Simulation summary

Calculations on the Hf8C4N3(20-1) surface (C2/m, no. 12) with r2SCAN yield a surface energy of 1.89 J/m2.

Calculations on BaAlSi5O2N7 (P1) with HSE06 yield a volume of 12.2 Å³/atom.

With r2SCAN, we obtain for B-type Sc2O3 (C2/m) a bulk modulus of 190 GPa. Experimentally, Sc2O3 (Ia-3) has a bulk modulus of 198 GPa (single crystal, equation of state).

With r2SCAN+U+V (U and V by linear response), we obtain for MgMnTe2 (P-4m2, no. 115) (element: Mn) a largest moment of an atom by r2SCAN+U+V of 4.61 μB.

With Meep, on r2SCAN, we obtain for Zr3Sn4Sb2 (C2, no. 5) (gap: HSE06) a mask's difference in best focus between two pitches of 13.1 nm and a contrast of the mask's dense lines of 90.9 %.

Calculations on the (110) surface of PrFe4B4 (P42/n) with r2SCAN yield a work function of 2.47 eV.

With r2SCAN+U, we obtain for Cu8Fe2O5(PO4)4 (C2/m) a shear modulus of 54 GPa and a Young's modulus of 140 GPa.

Calculations on CrNb3S6 (P6_322, no. 182) with r2SCAN yield a density of 4.91 g/cm³, an energy above competing phases of -40 meV/atom, a cohesive energy of 5.37 eV/atom and a states at Fermi level of 0.13 per eV per atom.

With r2SCAN+rVV10, we obtain for Cu2CdSnTe2S2 (C2, no. 5) a mean linear thermal expansion at 300 K in the full quasi-harmonic approximation by r2SCAN of 8.8 10⁻⁶/K and a share of the positive part of the expansion at 300 K that modes with a negative Grüneisen parameter cancel, by r2SCAN of 22 %.

Calculations on the Sc5O(111) surface (C2/c, no. 15) with r2SCAN yield a surface energy of 1.28 J/m2.

With r2SCAN+rVV10, we obtain for the (001) surface of Ag2ZnSiTe4 (I-42m) (remark: may be polar) a surface energy of 0.92 J/m2.

With HSE06+D3, we obtain for trigonal GST147 (P-3m1, no. 164) a volume of 29.4 Å³/atom.

Calculations on Mn3CoSi4 (R3) with r2SCAN yield a net magnetic moment of 0.78 μB/atom.

With anisotropic Eliashberg theory in PBEsol, we obtain for Ca2Pd4As3 (I-4m2, no. 119) a superconducting temperature by anisotropic Eliashberg theory of 2.1 K.

Calculations on the (102) surface of SrNi2As2 (I4/mmm) (no spin) with r2SCAN yield a surface energy of 0.71 J/m2.

Calculations on La3AlSe6 (Cmc2_1, no. 36) with r2SCANh yield a formation energy of -2.09 eV/atom.

With r2SCAN, we obtain for V6GaC4 (Cmcm) a formation energy of -0.57 eV/atom.

With r2SCAN, we obtain for Er3Pt (Pnma) a density of 10.97 g/cm³ and a states at Fermi level of 0.92 per eV per atom.

With vdW-DF3-opt2, we obtain for Zn2SiTe4 (I-4, no. 82) a net magnetic moment of 0.00 μB/atom.

Calculations on Au4SiO4 (P4_2/n, no. 86) with r2SCAN yield a volume of 14.8 Å³/atom.

Calculations on LaMoO3 (Pnma, no. 62) (temperature: 300, grain: 20) with Boltzmann equation in r2SCAN+U yield a mean width of the phonons, as a share of their frequency, at 300 K by the Boltzmann equation in r2SCAN+U of 2.19 % and a share of the lattice thermal conductivity that is tunnelling between modes at 300 K by the Boltzmann equation in r2SCAN+U of 7.08 %.

With Boltzmann equation in r2SCAN+rVV10, we obtain for Zn2Sn2SbP3 (C2) a share of the lattice thermal conductivity that is tunnelling between modes at 300 K by the Boltzmann equation in r2SCAN of 0.32 %, a ratio of the lattice thermal conductivity in r2SCAN with dispersion forces at 300 K in the best direction to that in the worst of 1.15, a lattice thermal conductivity in r2SCAN with dispersion forces at 300 K in the worst direction of 17.34 W/(m K), a mean width of the phonons, as a share of their frequency, in r2SCAN with dispersion forces at 300 K of 0.5 % and a mean lattice thermal conductivity at 300 K by the Boltzmann equation in r2SCAN of 18.29 W/(m K).

With G0W0@r2SCAN, we obtain for Pd4Cu3 (C2/m, no. 12) a lifetime of electrons at 2 eV by G0W0 of 8.9 fs, an inelastic mean free path of electrons at 2 eV by G0W0 of 9.2 nm, an inelastic mean free path of electrons at 5 eV by G0W0 of 2.4 nm, a lifetime of holes at 2 eV by G0W0 of 2.0 fs and an inelastic mean free path of holes at 2 eV by G0W0 of 0.3 nm.

With r2SCAN, we obtain for MgNi2Sn (Fm-3m) a volume of 14.2 Å³/atom. Measurements on it find a volume of 14.17 Å³/atom (diffraction).